First-principles data

* tetragonal TaRuRhAl [I-4m2]: r2SCAN meta-GGA volume 14.7 Å³/atom
* trigonal GaAl2N3 [P3m1]: PET-OMAD-S (machine-learned potential) volume 10.8 Å³/atom
* CdZn3Se4 [R3m]: CAM-B3LYP volume 24.6 Å³/atom
* CaAuCuGe2 [I-4m2]: LAK volume 19.7 Å³/atom
* Rb2ThAu2Te4 [C2/m]: DFT (PBEsol) (remark: doubtful) volume 34.5 Å³/atom
* rhombohedral Ba2NF [R-3m], +1.6% isotropic strain within the (0001) plane: PET-MAD-S 1.6 (machine-learned potential) volume 23.6 Å³/atom
* Ga5P2As2Sb [R3m], at 3 GPa: DFT (PBEsol) volume 21.8 Å³/atom
* La2PdZnAs2O2 [P-4m2]: r2SCAN meta-GGA volume 18.8 Å³/atom
* monoclinic MgH4O2I2 [C2/m]: r2SCAN meta-GGA volume 19.5 Å³/atom
* tetragonal TiMo2Ga [P4/mmm]: r2SCAN+SOC volume 15.3 Å³/atom
* BaTiN2 [P4/nmm]: DFT (PBEsol) volume 15.6 Å³/atom
* calcite CaCO3, +1.5% isotropic strain within the (10-10) plane: DFT (PBEsol) volume 12.4 Å³/atom [expt.: unstrained CaCO3 (R-3c): volume 12.14 Å³/atom (diffraction)]
* Na3HF2 [P-3m1]: HSE06 hybrid DFT volume 12.9 Å³/atom
* B2 PtAl [Pm-3m]: MS2 volume 14.3 Å³/atom
* tetragonal LaPtAsO [P4/nmm]: mBEEF volume 18.6 Å³/atom
* cubic ZnPdNiIn [F-43m]: HSE06 hybrid DFT volume 14.8 Å³/atom
* cubic BAs: vdW-DF3-opt2 volume 13.9 Å³/atom [expt.: volume 13.63 Å³/atom (diffraction)]
* Cu2PbSe2Te [Imm2]: r2SCAN meta-GGA volume 26.0 Å³/atom
* rhombohedral LiSc2TaO6 [R3], +1.5% isotropic strain within the (0001) plane: optPBE-vdW volume 12.1 Å³/atom
* trigonal CsZnGaF6 [P312]: AM05 volume 17.9 Å³/atom
* monoclinic Au5Sn [C2/m]: PET-OMAD-S (machine-learned potential) volume 17.9 Å³/atom [expt.: Au5Sn (R32): volume 17.88 Å³/atom (diffraction)]
* hexagonal CrSi2, pressure: 15 GPa: r2SCAN meta-GGA volume 10.9 Å³/atom [expt.: CrSi2 (P6422) at ambient pressure: volume 12.02 Å³/atom (diffraction)]
* monoclinic Mg2CoZn2Cu [C2/m]: r2SCAN-L volume 14.5 Å³/atom
* HgMg3TeSe3 [Amm2]: r2SCAN meta-GGA volume 28.7 Å³/atom
* CdSe [Fm-3m], at 2 GPa: SCAN volume 22.2 Å³/atom [expt.: CdSe (P63mc) at ambient pressure: volume 28.05 Å³/atom (diffraction)]
* cubic Ta3NbCo4Ge4 [P-43m], uniaxial [110] strain of -0.5%: DFT (PBEsol) volume 14.9 Å³/atom
* orthorhombic Ga2STe2 [Imm2]: SCAN volume 28.8 Å³/atom
* tetragonal TaNbNi [P4/nmm]: HISS volume 15.3 Å³/atom
* Rh2PdAl [P4/mmm]: HSE06 hybrid DFT volume 13.8 Å³/atom
* 9R-BaRuO3 [R-3m], -3.6% uniaxial strain along [11-20]: optB88-vdW volume 13.6 Å³/atom [expt.: unstrained BaRuO3 (R-3m): volume 13.78 Å³/atom (diffraction)]
* rhombohedral LiAlS2 [R-3m]: PET-MAD-S 1.6 (machine-learned potential) volume 19.4 Å³/atom
* monoclinic In4Se3S2 [C2/m]: BEEF-vdW volume 26.3 Å³/atom